Simulation summary

Within r2SCAN, ThCeN$_2$Te (I4mm) is found to have a volume of 21.3 Å³/atom. Th$_2$AsO$_5$F (P-1) was studied in r²SCAN+D4, where its volume equals 15.8 Å³/atom. Measurements on HgO (Pnma) find a volume of 16.07 Å³/atom (diffraction). montroydite (HgO) was studied in r2SCAN, where its volume equals 16.7 Å³/atom. SbS$_2$ (R-3m) was studied in r2SCAN, where its volume equals 24.1 Å³/atom. BiSmB$_2$O$_6$ (P-1) was studied in r2SCAN, where its volume equals 11.8 Å³/atom. Nb$_2$PTe$_2$ (R-3m) was studied in r²SCAN+rVV10, where its volume equals 23.2 Å³/atom. CaSbBr (P4/nmm) was studied in r²SCAN+rVV10, where its volume equals 27.3 Å³/atom. Within r2SCAN, BePd$_7$ (R32) is found to have a volume of 14.2 Å³/atom.